{"formula": "GaBi", "sg": "P21/m", "xc": "r2SCAN+rVV10", "volume [Å³/atom]": 26.0}
{"formula": "C14H16N2NiO6", "sg": "P21/c", "xc": "r2SCAN+rVV10", "volume [Å³/atom]": 8.4}
{"formula": "Co3PtAl4", "sg": "P4/mmm", "xc": "r²SCAN", "volume [Å³/atom]": 12.2}
{"formula": "SrMg3Ir2", "sg": "P6/mmm", "xc": "r²SCAN", "volume [Å³/atom]": 20.8}
{"formula": "C8H12B2N4O5", "sg": "P21212", "xc": "r2SCAN+rVV10", "volume [Å³/atom]": 8.8, "expt.": "volume = 9.44 Å³/atom (120 K, diffraction)"}
{"formula": "Zr2WPt", "sg": "P4/mmm", "xc": "r²SCAN", "volume [Å³/atom]": 18.6}
{"formula": "K2TlAs", "sg": "P21/m", "xc": "r2SCAN+rVV10", "volume [Å³/atom]": 34.6}
{"formula": "RaVF6", "sg": "C2/m", "xc": "r2SCAN+U", "volume [Å³/atom]": 14.9}
{"formula": "CaLaAgTe3", "sg": "P21/m", "xc": "r2SCAN+rVV10", "volume [Å³/atom]": 31.1}
{"formula": "MgMn2S4", "sg": "I41/amd", "xc": "r²SCAN", "volume [Å³/atom]": 19.3}
{"formula": "Nb5ZnB2", "sg": "I4/mcm", "xc": "r²SCAN", "volume [Å³/atom]": 14.4}
{"formula": "KSn2Se4", "sg": "Cm", "xc": "r2SCAN+rVV10", "volume [Å³/atom]": 32.3}
{"formula": "MnCoRhGa", "sg": "F-43m", "xc": "r²SCAN", "volume [Å³/atom]": 12.8}
{"formula": "HoErCBr2", "sg": "P3m1", "xc": "r2SCAN+rVV10", "volume [Å³/atom]": 23.0}
{"formula": "SrPt2Ga2", "sg": "I4/mmm", "xc": "r²SCAN", "volume [Å³/atom]": 19.5}
{"formula": "La5NiPb3", "sg": "P63/mcm", "xc": "r²SCAN", "volume [Å³/atom]": 32.2}
{"formula": "BaAuIn2Ga", "sg": "I4mm", "xc": "r²SCAN", "volume [Å³/atom]": 25.8}
{"formula": "Sc2TeS2", "sg": "Immm", "xc": "r2SCAN+rVV10", "volume [Å³/atom]": 24.8}
{"formula": "La3Ni2Al7", "sg": "R-3m", "xc": "r²SCAN", "volume [Å³/atom]": 19.5}
{"formula": "AgUI6", "sg": "P-31m", "xc": "r2SCAN+rVV10", "volume [Å³/atom]": 40.0}
{"formula": "GeTeSe", "sg": "Pmm2", "xc": "r2SCAN+rVV10", "volume [Å³/atom]": 28.6}
{"formula": "Y2MgPt4Si3", "sg": "P-4m2", "xc": "r²SCAN", "volume [Å³/atom]": 17.7}
{"formula": "La3RhPdPtSn3", "sg": "P-6", "xc": "r²SCAN", "volume [Å³/atom]": 23.7}
{"formula": "Sr2PbPtO6", "sg": "P21/c", "xc": "r²SCAN", "volume [Å³/atom]": 13.6}